First-principles data

Task: estimate the r2SCAN+rVV10 result for cubic BaTaO₃ (space group No. 221).
Answer: cell volume per atom 14 Å^3/atom

Q: What does rev-vdW-DF2 give for hexagonal WSiP₃ (space group No. 194)?
A: The cell volume per atom is 18 Å^3/atom.

Task: estimate the DFT (r2SCAN) result for Li11Pt2Au2 (space group P4/mmm).
Answer: cell volume per atom 15 Å^3/atom

Q: What does hybrid DFT (HSE06) give for monoclinic KNaCaSiS₄ (space group No. 9)?
A: The cell volume per atom is 23 Å^3/atom.

Task: estimate the r2SCAN+rVV10 result for tetragonal Bi₄TaO₄(AsO₄)₃ (space group No. 81).
Answer: cell volume per atom 13 Å^3/atom

Experiment gives BaMg2Si2O7 (C2/c) a volume of 13.19 Å³/atom (diffraction).
Task: estimate the DFT (r2SCAN) result for orthorhombic BaMg₂Si₂O₇ (space group No. 63).
Answer: cell volume per atom 14 Å^3/atom

Q: What does DFT (r2SCAN) give for cubic NiPd₃O₈ (space group No. 212)?
A: The cell volume per atom is 12 Å^3/atom.

Task: estimate the r2SCANh result for hexagonal NaLiSn₂Te₃ (space group No. 186).
Answer: cell volume per atom 30 Å^3/atom